Computed values

When BiAuO₂ (bismuth gold oxide) (space group #15) is calculated with r²SCAN, the volume is 19 Å^3/atom.
When ullmannite-type PdSbS is calculated with r²SCAN, the volume is 20 Å^3/atom.
We ran r²SCAN+rVV10 on Cs2AgGaF6 (space group P63mc) and found that its volume is 17 Å^3/atom.
We ran r²SCAN on LiNbWO₆ (lithium niobium tungsten oxide) (space group #113) and found that its volume is 11 Å^3/atom. In experiments on LiNbWO6 (P-421m), the volume is 11.29 Å³/atom (diffraction).
When CsAlSbBr7 (space group Cm) is calculated with r²SCAN, the volume is 38 Å^3/atom.
We ran r²SCAN on VBeAl₂ intermetallic (space group #139) and found that its volume is 13 Å^3/atom.
When CuAu-type NaBi is calculated with r²SCAN, the volume is 28 Å^3/atom.
We ran optB86b-vdW on BaRu₂P₂ (barium ruthenium phosphide) (space group #139) and found that its volume is 20 Å^3/atom.
We ran r²SCAN+U on CsLiMoO₄ (cesium lithium molybdenum oxide) (space group #158) and found that its volume is 20 Å^3/atom.
We ran r²SCAN on ZrV₂H₆ (zirconium vanadium hydride) (space group #139) (no spin) and found that its volume is 7 Å^3/atom.
We ran vdW-DF3-opt2 on TiO₂(B) and found that its volume is 12 Å^3/atom. In the lab, TiO2 (P42/mnm) shows a volume of 10.41 Å³/atom (diffraction).
We ran GGA-PBEsol on CsCl-type LaCd (space group Pm-3m) and found that its volume is 29 Å^3/atom. As measured, LaCd (Pm-3m) has a volume of 29.89 Å³/atom (diffraction).
When PdAu (space group I41/amd) is calculated with r²SCAN, the volume is 16 Å^3/atom.
When LaAu3 (space group Pmmn) is calculated with r²SCAN+rVV10, the volume is 22 Å^3/atom.
We ran GGA-PBEsol on Sr2CaCd2 (space group I4/mmm) and found that its volume is 33 Å^3/atom.
When NH₄GaF₄ (space group #120) is calculated with r²SCAN, the volume is 9 Å^3/atom.